First-principles data

Task: estimate the r2SCAN result for La4Co2Ag [Cmcm, #63].
Answer: plasma frequency 2.15 eV, Fermi-surface rms average of vF 2.44 ×10⁵ m/s, λ × ρ0 28.2 ×10⁻¹⁶ Ω m², smallest intraband plasma frequency 1.52 eV, ωp,max 2.74 eV and ρ × λ (best axis) 18.0 ×10⁻¹⁶ Ω m²

Q: What does r2SCAN give for Sr3AgIn [Cmcm]?
A: The plasma frequency is 3.01 eV, the Fermi-surface rms average of vF is 4.04 ×10⁵ m/s, the λ × ρ0 is 24.4 ×10⁻¹⁶ Ω m², the smallest intraband plasma frequency is 2.73 eV, the ωp,max is 3.23 eV and the ρ × λ (best axis) is 20.9 ×10⁻¹⁶ Ω m².

Q: What does r2SCAN give for Ni14AlSi [P4/mmm, #123]?
A: The plasma frequency is 4.20 eV, the Fermi-surface rms average of vF is 2.45 ×10⁵ m/s, the λ × ρ0 is 9.96 ×10⁻¹⁶ Ω m², the smallest intraband plasma frequency is 3.78 eV, the ωp,max is 4.40 eV and the ρ × λ (best axis) is 9.24 ×10⁻¹⁶ Ω m².

Task: estimate the r2SCAN result for Ca2ZnGa7 [P-4m2, #115].
Answer: plasma frequency 4.91 eV, Fermi-surface rms average of vF 9.20 ×10⁵ m/s, λ × ρ0 20.0 ×10⁻¹⁶ Ω m², smallest intraband plasma frequency 2.56 eV, ωp,max 5.73 eV and ρ × λ (best axis) 15.1 ×10⁻¹⁶ Ω m²

Q: What does r2SCAN give for Ti4Ir3Cu [Fmmm]?
A: The plasma frequency is 3.91 eV, the Fermi-surface rms average of vF is 3.54 ×10⁵ m/s, the λ × ρ0 is 12.2 ×10⁻¹⁶ Ω m², the smallest intraband plasma frequency is 3.15 eV, the ωp,max is 4.68 eV and the ρ × λ (best axis) is 8.69 ×10⁻¹⁶ Ω m².

Q: What does r2SCAN give for Nb6Mo5Zn [Immm, #71]?
A: The plasma frequency is 4.63 eV, the Fermi-surface rms average of vF is 4.78 ×10⁵ m/s, the λ × ρ0 is 11.8 ×10⁻¹⁶ Ω m², the smallest intraband plasma frequency is 4.20 eV, the ωp,max is 4.99 eV and the ρ × λ (best axis) is 9.99 ×10⁻¹⁶ Ω m².

Q: What does r2SCAN give for Y2Ir4CuGa3 [P-4m2, #115]?
A: The plasma frequency is 3.73 eV, the Fermi-surface rms average of vF is 4.75 ×10⁵ m/s, the λ × ρ0 is 17.6 ×10⁻¹⁶ Ω m², the smallest intraband plasma frequency is 2.27 eV, the ωp,max is 4.28 eV and the ρ × λ (best axis) is 13.5 ×10⁻¹⁶ Ω m².

Task: estimate the r2SCAN result for Mg2ZnAl3 [Cm].
Answer: plasma frequency 5.78 eV, Fermi-surface rms average of vF 10.4 ×10⁵ m/s, λ × ρ0 16.2 ×10⁻¹⁶ Ω m², smallest intraband plasma frequency 5.08 eV, ωp,max 6.58 eV and ρ × λ (best axis) 12.5 ×10⁻¹⁶ Ω m²

Q: What does r2SCAN give for BaRh2O6 [P-31m, #162]?
A: The plasma frequency is 0.43 eV, the Fermi-surface rms average of vF is 1.03 ×10⁵ m/s, the λ × ρ0 is 328 ×10⁻¹⁶ Ω m², the smallest intraband plasma frequency is 0.35 eV, the ωp,max is 0.46 eV and the ρ × λ (best axis) is 320 ×10⁻¹⁶ Ω m².

Task: estimate the r2SCAN result for BaMg4Au4 [P42/nmc].
Answer: plasma frequency 4.26 eV, Fermi-surface rms average of vF 6.57 ×10⁵ m/s, λ × ρ0 19.1 ×10⁻¹⁶ Ω m², smallest intraband plasma frequency 4.19 eV, ωp,max 4.30 eV and ρ × λ (best axis) 18.8 ×10⁻¹⁶ Ω m²

Q: What does r2SCAN give for ZrTa3B4 [Pmm2]?
A: The plasma frequency is 3.72 eV, the Fermi-surface rms average of vF is 5.38 ×10⁵ m/s, the λ × ρ0 is 20.6 ×10⁻¹⁶ Ω m², the smallest intraband plasma frequency is 2.84 eV, the ωp,max is 4.61 eV and the ρ × λ (best axis) is 14.3 ×10⁻¹⁶ Ω m².

Task: estimate the r2SCAN result for TmNiGe [Pnma].
Answer: plasma frequency 3.73 eV, Fermi-surface rms average of vF 4.29 ×10⁵ m/s, λ × ρ0 16.0 ×10⁻¹⁶ Ω m², smallest intraband plasma frequency 3.28 eV, ωp,max 4.47 eV and ρ × λ (best axis) 10.8 ×10⁻¹⁶ Ω m²

Task: estimate the r2SCAN result for Ba2Au3ZnGe4 [P-4m2, #115].
Answer: plasma frequency 4.39 eV, Fermi-surface rms average of vF 6.77 ×10⁵ m/s, λ × ρ0 18.2 ×10⁻¹⁶ Ω m², smallest intraband plasma frequency 2.75 eV, ωp,max 5.01 eV and ρ × λ (best axis) 14.1 ×10⁻¹⁶ Ω m²

Task: estimate the r2SCAN result for Ti3VMo4 [Immm, #71].
Answer: plasma frequency 5.82 eV, Fermi-surface rms average of vF 4.09 ×10⁵ m/s, λ × ρ0 6.73 ×10⁻¹⁶ Ω m², smallest intraband plasma frequency 5.37 eV, ωp,max 6.17 eV and ρ × λ (best axis) 6.08 ×10⁻¹⁶ Ω m²

Task: estimate the r2SCAN result for Sc3TaNb2C6 [C2/m].
Answer: plasma frequency 3.48 eV, Fermi-surface rms average of vF 6.53 ×10⁵ m/s, λ × ρ0 27.3 ×10⁻¹⁶ Ω m², smallest intraband plasma frequency 3.32 eV, ωp,max 3.59 eV and ρ × λ (best axis) 25.9 ×10⁻¹⁶ Ω m²

Q: What does r2SCAN give for HfCr5P3 [P2_1/m, #11]?
A: The plasma frequency is 1.68 eV, the Fermi-surface rms average of vF is 1.53 ×10⁵ m/s, the λ × ρ0 is 29.1 ×10⁻¹⁶ Ω m², the smallest intraband plasma frequency is 1.11 eV, the ωp,max is 1.92 eV and the ρ × λ (best axis) is 23.4 ×10⁻¹⁶ Ω m².

Q: What does r2SCAN give for URh2Ge2 [P4/nmm, #129]?
A: The plasma frequency is 3.21 eV, the Fermi-surface rms average of vF is 3.23 ×10⁵ m/s, the λ × ρ0 is 16.2 ×10⁻¹⁶ Ω m², the smallest intraband plasma frequency is 1.88 eV, the ωp,max is 3.70 eV and the ρ × λ (best axis) is 12.4 ×10⁻¹⁶ Ω m².

Q: What does r2SCAN give for MgRh14Cu [P4/mmm, #123]?
A: The plasma frequency is 4.82 eV, the Fermi-surface rms average of vF is 3.02 ×10⁵ m/s, the λ × ρ0 is 7.44 ×10⁻¹⁶ Ω m², the smallest intraband plasma frequency is 3.80 eV, the ωp,max is 5.25 eV and the ρ × λ (best axis) is 6.44 ×10⁻¹⁶ Ω m².

Q: What does r2SCAN give for Hf3ZrZn4 [P4/mmm, #123]?
A: The plasma frequency is 2.29 eV, the Fermi-surface rms average of vF is 4.16 ×10⁵ m/s, the λ × ρ0 is 41.2 ×10⁻¹⁶ Ω m², the smallest intraband plasma frequency is 2.04 eV, the ωp,max is 2.40 eV and the ρ × λ (best axis) is 38.4 ×10⁻¹⁶ Ω m².

Task: estimate the r2SCAN result for BaSr2RhIn [P4/mmm].
Answer: plasma frequency 3.00 eV, Fermi-surface rms average of vF 4.48 ×10⁵ m/s, λ × ρ0 26.3 ×10⁻¹⁶ Ω m², smallest intraband plasma frequency 2.51 eV, ωp,max 3.81 eV and ρ × λ (best axis) 16.6 ×10⁻¹⁶ Ω m²

Q: What does r2SCAN give for Sc11Ag4Zn9 [Cmmm]?
A: The plasma frequency is 3.13 eV, the Fermi-surface rms average of vF is 3.17 ×10⁵ m/s, the λ × ρ0 is 17.2 ×10⁻¹⁶ Ω m², the smallest intraband plasma frequency is 2.55 eV, the ωp,max is 3.99 eV and the ρ × λ (best axis) is 11.6 ×10⁻¹⁶ Ω m².

Q: What does r2SCAN give for MgNiCu2 [I4/mmm, #139]?
A: The plasma frequency is 6.44 eV, the Fermi-surface rms average of vF is 7.07 ×10⁵ m/s, the λ × ρ0 is 8.55 ×10⁻¹⁶ Ω m², the smallest intraband plasma frequency is 6.22 eV, the ωp,max is 6.86 eV and the ρ × λ (best axis) is 7.07 ×10⁻¹⁶ Ω m².

Q: What does r2SCAN give for orthorhombic TiNiSi?
A: The plasma frequency is 1.02 eV, the Fermi-surface rms average of vF is 2.28 ×10⁵ m/s, the λ × ρ0 is 113 ×10⁻¹⁶ Ω m², the smallest intraband plasma frequency is 0.86 eV, the ωp,max is 1.22 eV and the ρ × λ (best axis) is 81.8 ×10⁻¹⁶ Ω m².

Task: estimate the r2SCAN result for A15 Mo.
Answer: plasma frequency 4.70 eV, Fermi-surface rms average of vF 5.31 ×10⁵ m/s and λ × ρ0 12.6 ×10⁻¹⁶ Ω m²
When Mo (Im-3m) is measured, the plasma energy is 7.46 eV (Drude fit by eye to infrared optical constants) and the product of resistivity and mean free path is 6.2 10⁻¹⁶ Ω m² (film, 295 K, by Fuchs' model, Fuchs-Sondheimer fit of resistivity against thickness).